First-principles data

[DFT-r2SCAN] monoclinic BiLuO4 in P21/c, No. 14, -1% [001] uniaxial strain: V/N = 13.0 Å³/atom
[DFT-PBEsol] tetragonal Al3CoCu2 in P4/mmm, No. 123: V/N = 12.4 Å³/atom
[PET-OMat-S (machine-learned potential)] orthorhombic Sc4PSeS2 in Imma, No. 74, ordered, space group Imma, 62% unlike pairs: isotropic shear modulus μ (Hill approximation) = 50.11 GPa, VRH-averaged elastic modulus E = 126.7 GPa, maximum phonon frequency at Γ (simulation cell) = 350.7 cm^-1, total-energy difference E − E(ordered P2/m) = 16.71 meV/atom, VRH Poisson's ratio = 0.264, v_L (polycrystal) = 6.330 km/s
[DFT-PBEsol] rhombohedral Au4B in R-3m, No. 166: V/N = 16.0 Å³/atom
[mBJ] cubic BiRhSe in P213, No. 198, (111)-plane biaxial strain: +3%, cell clamped out of plane: computed energy gap = 0.32 eV
[DFT-PBEsol] TiW2Al5 in P4/mmm, -0.5% uniaxial strain along [110]: computed energy gap = 0.00 eV
[DFT-HSE06] tetragonal CdNa2SiSe4 in I-42m, No. 121: electron effective mass = 0.21 m₀
[PBEsol+DMFT] trigonal RhBaSO6 in P312, No. 149, +0.75% [0001]/[11-20] shear strain (remark: doubtful: the cells may differ in a second way, such as a distortion that only some of them made, so their differences needn't come from the stated change): computed energy gap = 0.30 eV
[DFT-HSE06] ramsdellite TiO2 in Pnma, -2.4% uniaxial strain along [001]: V/N = 11.2 Å³/atom; vs expt.: unstrained TiO2 (Pnma): volume = 11.43 Å³/atom (diffraction)
[rVV10] gray As in R-3m, +2% uniaxial strain along [1-100], other dimensions held (remark: without LO-TO splitting): highest Γ-point phonon frequency = 239 cm^-1; vs expt.: As (R-3m): highest zone-centre phonon = 256 cm⁻¹ (at room temperature, by Raman spectroscopy, on a single crystal)
[DFT-HSE06] cubic GaMn2Mo in Fm-3m, No. 225 (remark: doubtful): DOS within ~0.2 eV of E_F = 0.368 states/eV per atom, spin polarisation near the Fermi level = -30.94 %, maximum atom-resolved spin moment = 3.855 μ_B
[AM05] tetragonal ZnBa4O5 in I4, No. 79: hole effective mass m_h* harmonically averaged over directions = 1.635 m₀